With r2SCAN+rVV10, we obtain for MgHgTe2 (space group R3m) a bulk modulus of 41 GPa.
With DFT-r2SCAN, we obtain for ScHfSi4 (space group Amm2) a volume of 16.5 Å³ per atom.
With DFT-r2SCAN, we obtain for Hf3Si2As4 (space group Pmmn) a volume of 17.9 Å³ per atom.
Calculations on the (100) surface of Ni20GaSn2B6 (space group Fm-3m) (no spin) with DFT-r2SCAN yield a surface energy of 2.24 J/m².
Calculations on WSeS (space group C2/m) with r2SCAN+rVV10 yield a volume of 19.5 Å³ per atom.
With G₀W₀@r2SCAN, we obtain for TaO2F (space group Imma) a least direct gap by G0W0 from r2SCAN of 5.04 eV and an excess of the least direct gap over the band gap by G0W0 from r2SCAN of 0.00 eV. Measurements on TaO2F (perovskite-type with empty A site, Pm-3m) find a band gap of 4.1 eV (powder, diffuse reflectance).
With DFT-r2SCAN, we obtain for Co2Ni5Ga4Sb4 (space group R-3m) a bulk modulus of 137 GPa.
Calculations on Bi24V2O41 (space group C2) with DFT-r2SCAN yield a density of 8.80 g/cm³, an energy above competing phases of -9 meV/atom and a cohesive energy of 4.14 eV/atom.
Calculations on the (10-12) face of CsMgBi (space group P63/mmc) with r2SCAN+rVV10 yield a surface energy of 0.41 J/m².
With DFT-r2SCAN, we obtain for Ba8HfIr4Ta3O24 (space group Pm-3m) a volume of 13.4 Å³ per atom.
With DFT-r2SCAN, we obtain for TiFe3Si2 (space group P-3m1) a bulk modulus of 257 GPa.
With DFT-r2SCAN, we obtain for CaYO2 (space group R-3m) a density of 4.87 g/cm³, an energy above competing phases of 132 meV/atom, a cohesive energy of 6.06 eV/atom and a states at Fermi level of 0.27 per eV per atom.
With r2SCAN+rVV10, we obtain for γ-In2Se3 (space group P61) a density of 5.35 g/cm³, an energy above competing phases of -21 meV/atom and a cohesive energy of 3.34 eV/atom. In experiments on In2Se3 (phase not stated), the density is 5.67 g/cm³ (300 K) and the cohesive energy is 3.05 eV per atom (heats of formation).
Calculations on Ca2HfO4 (space group Pbam) with DFT-r2SCAN yield a net magnetic moment of 0.00 μB per atom.
Calculations on Co5PtAu6O12 (space group P-31m) with r2SCAN+U yield a shear modulus of 44 GPa and a Young's modulus of 121 GPa.
With RPBE, we obtain for Rh4Zr3Te4 (space group I-42m) (remark: −0.69 eV on another face) an adsorption energy of H by RPBE of -0.29 eV.
With DFT-HSE06, we obtain for Rb8WMo8Sb6TeO48 (space group C2) a calculated band gap of 1.66 eV.
With DFT-PBEsol, we obtain for PdPtTlIn (space group Cmcm) a formation energy of -0.30 eV per atom.
With r2SCANh, we obtain for RaZn7Sc16O32 (space group Cm) a calculated band gap of 4.23 eV.
With r2SCANh, we obtain for NiGa16TiSn6O40 (space group P1) a density of 5.77 g/cm³ and an energy above competing phases of 104 meV/atom.
Calculations on Ca2SnBr6 (space group R-3m) with r2SCAN+rVV10 yield a bulk modulus of 16 GPa.
With r2SCAN+rVV10, we obtain for HgWO4 (space group Pca21) a net magnetic moment of 0.00 μB per atom.
With r2SCAN+rVV10, we obtain for the (11-1) surface of Li16Zn8Al16Se37S2 (space group P1) a surface energy of 0.68 J/m².
Calculations on an O interstitial defect (O_{i}) in Hf2SbAs (space group Amm2) with DFT-r2SCAN yield a binding energy of one added O atom of 5.32 eV, a volume that one added O atom takes up of 5.4 Å³ and a change of the cell's net moment with one O atom added of -1.82 μB.